1. hexagonal HfZrN2 [P-6m2]: DFT-PBEsol (remark: without LO-TO splitting) highest-frequency Γ mode without LO–TO splitting 656 1/cm
2. tetragonal Hf3ZrO8 [P-42m]: DFT-PBEsol (remark: without LO-TO splitting) highest-frequency Γ mode without LO–TO splitting 718 1/cm
3. trigonal PbZnSeTe [P3m1]: WC (remark: without LO-TO splitting) highest-frequency Γ mode without LO–TO splitting 205 1/cm
4. trigonal SnSi5C6 [P3m1]: PET-OMat-S (machine-learned potential) (remark: without LO-TO splitting) highest-frequency Γ mode without LO–TO splitting 920 1/cm
5. CoPdNi2Si8 [Cm]: PET-OMat-S (machine-learned potential) (remark: without LO-TO splitting) highest-frequency Γ mode without LO–TO splitting 391 1/cm
6. trigonal Mg3P2 (magnesium phosphide) [P-3m1]: DFT-r2SCAN (remark: without LO-TO splitting) highest-frequency Γ mode without LO–TO splitting 345 1/cm
7. RuSe2 [Pnnm], on the lattice of FeSe2: DFT-PBE (remark: without LO-TO splitting) highest-frequency Γ mode without LO–TO splitting 332 1/cm
8. tetragonal Rb2PbSnI6 [P4/mmm], same cell size and shape as Cs2PbSnI6: PET-MAD-S 1.6 (machine-learned potential) (remark: without LO-TO splitting) highest-frequency Γ mode without LO–TO splitting 122 1/cm
9. cubic Cd3ZnS4 [P-43m]: DFT-r2SCAN (remark: without LO-TO splitting) highest-frequency Γ mode without LO–TO splitting 299 1/cm
10. tetragonal KCuVN2 [P-4m2]: SevenNet-0 (machine-learned potential) (remark: without LO-TO splitting) highest-frequency Γ mode without LO–TO splitting 389 1/cm
11. monoclinic Hf3MoTi2N6 [C2/m]: PET-OMAD-S (machine-learned potential) (remark: without LO-TO splitting) highest-frequency Γ mode without LO–TO splitting 617 1/cm
12. 2H-WSe2 [P63/mmc], +2% biaxial strain in the (0001) plane: r2SCAN+rVV10 (remark: without LO-TO splitting) highest-frequency Γ mode without LO–TO splitting 304 1/cm [observed: unstrained WSe2 (P63/mmc): highest zone-centre phonon = 310 cm⁻¹ (resonant Raman scattering)]